DFT results

Compound & Symmetry & Case & Functional & Remark & Result & expt. \\
\hline
GeSc$_2$Se$_2$Te$_2$ & Imm2 & at 2 GPa & PW91 & doubtful: the gap is so narrow that the bands may be crossed or inverted & calculated smallest direct gap 0.464 eV & - \\
WCrGe$_2$Si$_2$ & Amm2 & +1% biaxial strain in the (001) plane & GGA-PBE & - & energy relative to the unstrained cell 3.261 meV/atom; mean in-plane stress, positive in tension 3.873 GPa & - \\
SnCdS$_2$ & P4mm & - & MS2 & - & calculated band gap 0.00 eV & - \\
GeO (germanium monoxide) & - & two-dimensional (2D) nanosheet & HSE06@PBE & - & calculated band gap 4.15 eV & - \\
VPO5 & C2/m & +1.5% shear strain between [010] and [100] & GGA-PBEsol & - & hole mass (harmonic mean over directions) 2.248 m_e; energy relative to the unstrained cell 0.069 meV/atom; shear stress 0.123 GPa & - \\
Mn$_3$Pt$_{20}$P$_6$ & Fm$\bar{3}$m & - & GGA-PBE & - & energy of formation -0.26 eV/atom & - \\
CdPbSTe & R3m & - & GGA-PBEsol & - & volume 26.0 Å³/atom & - \\
ZrVTi$_2$Ge$_2$Si$_6$ & C2 & on the lattice of HfZrTi2Ge2Si6 & DFT-LDA & doubtful: the average over energy may be far from the value at the Fermi level itself, and can even change the other way & density of states within about 0.4 eV of the Fermi level 0.361 states/eV per atom & - \\
CrB-type YGe & Cmcm & - & r²SCAN & - & density of states within about 0.2 eV of the Fermi level 0.456 states/eV per atom; mean Fermi velocity 5.003 10⁵ m/s & - \\
W$_4$S$_7$Te & P3m1 & - & PET-OMAD-S+D3(BJ) (machine-learned potential) & - & energy of formation -0.88 eV/atom & - \\
K$_3$Ca$_2$Cl$_7$ & I4/mmm & - & GGA-PBEsol & - & mean electron mass 0.46 m_e & - \\
Se (selenium) & C2/m & - & r2SCAN+D4 & - & volume 22.5 Å³/atom & Se (P21/c): volume = 29.81 Å³/atom (299 K, diffraction) \\
InScO$_3$ & R3c & - & DFT-LDA & - & elastic constant C33 240.8 GPa; elastic constant C44 75.32 GPa & - \\
InGa$_2$Al$_2$Sb$_5$ & Imm2 & - & MACE-MPA-0 (machine-learned potential) & - & shear modulus (Hill average) 23.72 GPa; Young's modulus (Hill average) 61.22 GPa & - \\
Pb$_4$TeSe$_3$ & Pm$\bar{3}$m & -3.6% uniaxial strain along [111], other dimensions held & GGA-PBE & - & calculated band gap 0.00 eV & - \\
RbMnSb & P4/nmm & - & GGA-PBEsol & - & transverse speed of sound in a polycrystal 1.699 km/s; elastic Debye temperature 181.1 K & - \\
NiCu$_2$Zn & P4/mmm & +2% biaxial strain in the (001) plane & r²SCAN & - & volume 11.7 Å³/atom & unstrained NiCu2Zn (P4/mmm): volume = 12.01 Å³/atom (diffraction) \\
WTiMoS6 & - & sheet, +0.5% uniaxial strain in its plane, at right angles to a shortest lattice vector & GGA-PBE & - & transverse strain in the plane -0.113 % & - \\
Pb$_2$ZrTiO$_6$ (PZT 50/50) & Pmm2 & -0.5% biaxial strain in the (001) plane & r²SCAN & doubtful & mean electron mass 1.16 m_e & - \\
RuCoPdNi & Pmmm & - & GGA-PBE & - & energy of formation 0.20 eV/atom & - \\
MgCdCu2O4 & P4mm & - & LAK & - & density of states within about 0.2 eV of the Fermi level 0.217 states/eV per atom & - \\
NiO & P4/nmm & - & rev-vdW-DF2 & - & volume 10.4 Å³/atom & NiO (Fm-3m): volume = 9.11 Å³/atom (diffraction) \\
PtCu5Sn6 & C2/m & - & GGA-PBEsol & - & density of states within about 0.4 eV of the Fermi level 0.336 states/eV per atom & - \\
NaZnHCl2 & Pmmm & - & LDA (VWN) & - & hole mass (harmonic mean over directions) 1.219 m_e & - \\